Simulation summary

With RPBE, we obtain for a freestanding sheet of Hf2SnS6 a computed band gap of 1.17 eV.
Calculations on a (10-11)-oriented BaCd2P2 surface in P-3m1, #164 (10.3 Å film) with PBE+D4 yield a computed band gap of 0.91 eV. Experimentally, bulk BaCd2P2 (P-3m1) has a band gap of 1.46 eV (powder, photoluminescence).
With PBEsol, we obtain for Cd4ZnS3Se2 in Cm a computed band gap of 0.68 eV.
Calculations on a (001)-oriented orthorhombic-I hafnium oxide surface (10.1 Å film) with HSE06@PBE yield a computed band gap of 5.07 eV. Experiment gives bulk HfO2 (monoclinic, P21/c) a band gap of 5.7 eV.